- ordered Sn0.5Si0.5O2 (space group Cmmm), +0.8% biaxial strain in the (100) plane: DFT (LDA) volume per atom 9.8 Å³/atom
- hcp Ta (space group P63/mmc): DFT-PBE volume per atom 18.7 Å³/atom; vs experiment: Ta (P-421m): volume = 18.41 Å³/atom (diffraction)
- TiZrGe (space group Cmcm): MACE-MPA-0 (machine-learned potential) volume per atom 18.3 Å³/atom
- L12 YPd3 (space group Pm-3m): AM05 volume per atom 16.7 Å³/atom; vs experiment: volume = 16.74 Å³/atom (diffraction)
- Ga5AlP4As2 (space group P3m1), -1.6% uniaxial strain along [11-20]: GFN1-xTB (tight binding) volume per atom 23.7 Å³/atom
- Ga3N2P (space group P3m1), -1.2% biaxial strain in the (0001) plane: DFT-PBEsol volume per atom 13.7 Å³/atom
- Sr2ScNbO6 (space group I4/m): MACE-MPA-0+D3(BJ) (machine-learned potential) volume per atom 13.3 Å³/atom
- BaNb3O6 (space group R3m): PET-OMat-S (machine-learned potential) volume per atom 13.0 Å³/atom; vs experiment: volume = 13.19 Å³/atom (diffraction)
- Ge3C (space group P-4m2): DFT-PBE volume per atom 17.5 Å³/atom
- InBAs2 (space group R3): DFT (LDA) volume per atom 21.7 Å³/atom
- W2Mo2S3Se5 (space group Cm), -1% biaxial strain in the (100) plane: PET-OMat-S+D3(BJ) (machine-learned potential) volume per atom 18.7 Å³/atom
- ordered Zr0.5Ti0.5Si0.5Ge0.5 (space group Pm): DFT-PBE volume per atom 17.1 Å³/atom
- TiHfO4 (space group Cmmm), +0.8% biaxial strain in the (001) plane: DFT-PBEsol volume per atom 11.5 Å³/atom
- Ba2BiTaO6 (space group I4/m): SevenNet-l3i5 (machine-learned potential) volume per atom 16.2 Å³/atom
- Sc2PCl (space group Fmmm), at 3 GPa: DFT (LDA) volume per atom 17.9 Å³/atom
- NiCuZn2 (space group Pmmm), +2.4% biaxial strain in the (010) plane: AM05 volume per atom 12.0 Å³/atom
- RuFe2Pt (space group P4/mmm): SevenNet-0 (machine-learned potential) (remark: not the ground state) volume per atom 13.7 Å³/atom
- NiTi2 (space group Fm-3m): DFT-PBE volume per atom 16.7 Å³/atom; vs experiment: NiTi2 (Fd-3m): volume = 15.11 Å³/atom (diffraction)
- alpha-Si3N4, +1.6% biaxial strain in the (0001) plane: PET-MAD-S 1.6+D3(BJ) (machine-learned potential) volume per atom 10.6 Å³/atom; vs experiment: unstrained Si3N4 (P31c): volume = 10.49 Å³/atom (diffraction)
- TiO2 (space group P3221), -0.8% biaxial strain in the (0001) plane: rev-vdW-DF2 volume per atom 18.6 Å³/atom; vs experiment: unstrained TiO2 (P42/mnm): volume = 10.41 Å³/atom (diffraction)
- GaAlNAs (space group Pmm2), +1.5% biaxial strain in the (001) plane: PET-OMat-S (machine-learned potential) volume per atom 16.8 Å³/atom
- Al2NP (space group R3m): DFT-PBEsol volume per atom 15.0 Å³/atom
- B1 BaO: DFT (LDA) volume per atom 20.4 Å³/atom
- cubic BaTiO3 (space group Pm-3m): RPBE volume per atom 13.4 Å³/atom; vs experiment: volume = 13.14 Å³/atom (298 K, diffraction)
- ordered Ga0.75Al0.25N (space group Cm): DFT-PBEsol volume per atom 11.1 Å³/atom
- HfHgGa (space group P-6m2): PET-OMAD-S (machine-learned potential) volume per atom 18.6 Å³/atom
- SnPbSeTe (space group R3m), -3.6% uniaxial strain along [0001]: DFT (LDA) volume per atom 28.4 Å³/atom
- Cu2InScO4 (space group P-3m1): WC volume per atom 13.2 Å³/atom
- rocksalt VC (space group Fm-3m): DFT-PBEsol volume per atom 8.7 Å³/atom; vs experiment: volume = 9.14 Å³/atom (diffraction)
- Bi2MnFeO6 (space group R3): PET-OMat-S (machine-learned potential) volume per atom 12.9 Å³/atom
- Ta2CrC3 (space group Immm), -2% biaxial strain in the (001) plane: MACE-MPA-0 (machine-learned potential) volume per atom 10.1 Å³/atom
- Sc2GaIn3N6 (space group Cm), -1% biaxial strain in the (100) plane: DFT-PBEsol volume per atom 11.5 Å³/atom